Computed values

Calculations on double perovskite Ca<sub>2</sub>AlTaO<sub>6</sub> with r2SCANh yield an a of 5.352 angstrom, a unit-cell edge length b of 5.411 angstrom, a c-axis length of 9.281 angstrom and a β of 125.08 °. Calculations on cubic thorium(IV) oxide (single point on the r2SCAN geometry) with HSE06 yield a theoretical energy gap of 6.14 eV. When ThO2 (Fm-3m) is measured, the band gap is 5.5 eV (approximate). Calculations on protonated trititanate (Ti<sub>3</sub>O<sub>5</sub>(OH)<sub>2</sub>) (C2/m) with revPBE+D3 yield a cell volume per atom of 11.6 Å³/atom. As measured, it has a volume of 11.31 Å³/atom (300 K, diffraction). Calculations on hcp elemental cadmium with r2SCAN+D3 yield an a of 2.948 angstrom and a c-axis length of 5.666 angstrom. Measurements on Cd (P63/mmc) find a = 2.979, c = 5.618 Å (HCP). Calculations on Ba2 Cl1 Cs1 S4 Sn1 (P2<sub>1</sub>/c) with HSEsol yield an a of 9.915 angstrom, a unit-cell edge length b of 8.790 angstrom, a c-axis length of 12.475 angstrom and a β of 90.90 °. Calculations on Cu1 K2 Nb1 S4 (Fddd) with r2SCAN-L yield a ΔE<sub>f</sub> of -1.20 eV per atom. With r2SCAN+D3, we obtain for B2 Ba1 Cu1 O5 (C2) a spin magnetic moment of Cu of 0.67 μB. Calculations on Co<sub>3</sub>Al<sub>2</sub>Si<sub>3</sub>O<sub>12</sub> garnet with PBE+U (remark: in its own antiferromagnetic order) yield a net magnetic moment μ of 0.00 μB per atom. Calculations on Ba2 Hg1 S5 (Pnma) (r2SCAN+rVV10 optimized structure) with G0W0 from HSE06 yield a theoretical E<sub>g</sub>^dir of 3.52 eV. With revPBE, we obtain for KTP-type thallium titanyl phosphate (remark: of the electrons alone, at long wavelengths) a RI of 2.07 and a double refraction of 0.0579. With r2SCAN+D3, we obtain for AuBe5-type ZrNi<sub>5</sub> a longitudinal velocity of sound of 6.19 km s⁻¹, a transverse sound velocity of 3.39 km s⁻¹ and a Debye temperature of 491 K. Experimentally, it has a Debye temperature of 485 K (AuBe5 type). With HSEsol, we obtain for Cl7 Nb3 Se5 (P2<sub>1</sub>/m) a ΔE<sub>f</sub> of -1.16 eV per atom. With LDA, we obtain for V2GeC (P63/mmc) (remark: without LO-TO splitting) a top zone-centre optical mode of 713 cm⁻¹. With HSE06, we obtain for Ba2 In1 Te5 Y1 (Cmc2<sub>1</sub>) an a of 4.553 angstrom, a unit-cell edge length b of 20.431 angstrom and a c-axis length of 14.294 angstrom. Measurements on Ba2 In1 Te5 Y1 (Cmc21) find a = 4.514, b = 20.087, c = 14.093 Å (153 K, X-ray diffraction, on the paper's own axes). With revPBE+D3, we obtain for In1 K1 S2 (C2/c) a ΔE<sub>f</sub> of -1.01 eV per atom. Calculations on lanthanum calcium oxoborate (Ca<sub>4</sub>LaO(BO<sub>3</sub>)<sub>3</sub>) (Cm) with r2SCAN yield a cell volume per atom of 12.9 Å³/atom. In the lab, it shows a volume of 13.01 Å³/atom (diffraction).